formula  space group  case  functional  remark  result  experiment
Pb2ZrSnSe6  No. 8  -  LAK  -  directionally averaged hole effective mass (harmonic mean) 1.065 mₑ  -
CaCH2O3Cl  No. 12  ε_biax = -1% in the (001) plane  DFT-PBEsol  doubtful  electron band mass 3.14 mₑ  -
3C-gallium(III) phosphide  -  uniaxially strained by -2% along [110]  DFT (LDA)  -  softest optical mode frequency at q = 0 (negative if unstable) 369.8 cm⁻¹  -
Mg6S4TeSe  P3  -2.4% biaxial strain in the (0001) plane  DFT-PBEsol  -  energy difference ΔE with respect to the unstrained lattice 7.323 meV per atom; average in-plane stress (tensile positive) -2.026 GPa  -
TaTi3Si4  Pmmm  +3% biaxial strain in the (001) plane  DFT-PBEsol  -  N(E) within ~0.2 eV of E_F 0.628 states/eV per atom; energy difference ΔE with respect to the unstrained lattice 12.31 meV per atom; average in-plane stress (tensile positive) 4.394 GPa  -
paraelectric LiNbO3  R-3c  at 4 GPa  DFT-PBE  -  average volume per atom 11 Å^3/atom  LiNbO3 (R-3c) at ambient pressure: volume 10.29 Å³/atom (diffraction)
AlInGa2O6  No. 164  ε_biax = +1.5% in the (10-10) plane  DFT-PBE  -  unit-cell edge length c 12.28 angstrom; ρ_calc 5.601 g/cm^3; average nearest-neighbour interatomic distance 1.984 angstrom; distance from gallium to the closest atom in its first coordination shell 1.869 angstrom; largest Ga–ligand distance in the first coordination shell 2.045 angstrom; relative change in the (10-10) interplanar spacing -1.531 %  -
Ga3AlB2N6  P-6m2  -  DFT-HSE06  -  computed E_g (direct) 2.777 eV  -
Mg2ZnHgSTe3  No. 25  ε_biax = +1% in the (001) plane  DFT-r2SCAN  -  average volume per atom 30 Å^3/atom  -
Ta6Mn4Au5  No. 58  -  DFT-PBE  -  average volume per atom 17 Å^3/atom  -
pre-perovskite PbTiO3  I4/m  +2.25% biaxial strain in the (001) plane  DFT-PBEsol  -  computed energy gap 2.2 eV  -
PdAuSn8  C222  -  PET-MAD-S 1.6 (machine-learned potential)  -  formation energy -0.1 eV atom⁻¹  -
CsScCl4  P42/nmc  -2% biaxial strain in the (001) plane  PET-MAD-S 1.6 (machine-learned potential)  -  energy difference ΔE with respect to the unstrained lattice 2.005 meV per atom; average in-plane stress (tensile positive) -0.445 GPa  -
Ga3P2N  No. 36  -  DFT-PBEsol  -  ρ_calc 4.732 g/cm^3; average nearest-neighbour interatomic distance 2.096 angstrom; lattice constant a 10.86 angstrom; unit cell dimension b 6.236 angstrom; unit-cell edge length c 5.907 angstrom; average distance from the Ga site to its first coordination shell 1.980 angstrom  -
CuBiS2  No. 62  uniaxially strained by +3% along [100]  DFT-PBE  -  computed E_g (direct) 0.540 eV  unstrained CuBiS2 (Pnma): band gap 1.65 eV
ordered Ta0.5Nb0.5P2  No. 8  uniaxial [100] strain of +3.6%, laterally clamped  DFT-PBEsol  -  computed energy gap 0.0 eV  -